Computed values

Measurements on YTaO4 (P2/c) find a volume of 12.25 Å³/atom (diffraction). Within SevenNet-0 (machine-learned potential), yttrium tantalate in I4̄m2 is found to have a volume of 15.2 Å³/atom.

Experiment gives CdAg (Pm-3m) a volume of 18.46 Å³/atom (diffraction). Within PET-MAD-S 1.6 (machine-learned potential), CdAg in P-3m1 (2 + 2 superlattice) is found to have a volume of 18.9 Å³/atom.

ordered ZnS₀.₅Te₀.₅ in P4̄m2 was studied in PET-OMat-S (machine-learned potential), where its volume equals 24.7 Å³/atom.

As2 Ca2 O1 Sr2 in I4/mmm (1 + 1 superlattice) was studied in PBEsol, where its volume equals 25.2 Å³/atom.